1. TaNb2C3 (Immm): PET-MAD-S 1.6 (machine-learned potential) G_VRH 123.8 GPa, Young's modulus E in the Hill approximation 315.0 GPa, Poisson's ratio (Voigt–Reuss–Hill average) 0.272, longitudinal acoustic velocity (polycrystalline average) 6.322 km s⁻¹, isotropic aggregate VS 3.538 km s⁻¹, Debye temperature from elastic wave velocities 523.0 K
2. vacancy-ordered double perovskite cesium hexachloroplatinate (Fm3̄m): PET-OMat-S (machine-learned potential) mean atomic volume 32.9 A^3/atom; vs measured: volume = 29.41 Å³/atom (diffraction)
3. ordered InP₀.₈As₀.₂ (R3m), biaxial ε∥ = +1.5%, (0001) plane: MACE-MPA-0 (machine-learned potential) mean atomic volume 27.8 A^3/atom
4. IrSn₂ (Fm3̄m), under 1 GPa: PET-OMat-S (machine-learned potential) lowest zone-centre optic mode frequency (negative when imaginary) 138.2 1/cm
5. cubic tin telluride: PET-MAD-S 1.6 (machine-learned potential) bulk modulus K 38 GPa; vs measured: bulk modulus = 37.8 GPa (isotropic average of measured elastic constants)
6. LaAl2P (P6222): MACE-MPA-0 (machine-learned potential) lowest zone-centre optic mode frequency (negative when imaginary) -85.26 1/cm
7. HfTe2 (P-3m1): WC calculated band-gap energy 0.00 eV
8. InGaAl2N4 (I-4), +1.2% uniaxial strain along [100]: r2SCAN+D3(BJ)-ATM (remark: without LO-TO splitting) highest phonon wavenumber at q = 0 (without LO–TO splitting) 723 1/cm
9. Sn₂PbSi (Pmm2), uniaxially strained by +2.25% along [010], zero transverse strain: PBE+D3 electronic DOS in a window of about ±0.2 eV centered on the Fermi energy 0.103 states/eV per atom
10. lead iron tantalate (Pmm2), biaxial ε∥ = +2%, (010) plane: rSCAN (remark: not the ground state) net magnetization 0.50 μB per atom
11. RuCo₂NiSi₈ (C2/m), biaxial ε∥ = +1%, (100) plane: GGA-PBEsol mean atomic volume 13.3 A^3/atom
12. HgAg6Cl8 (Fm-3m): GGA-PBEsol electron effective mass 0.29 m_0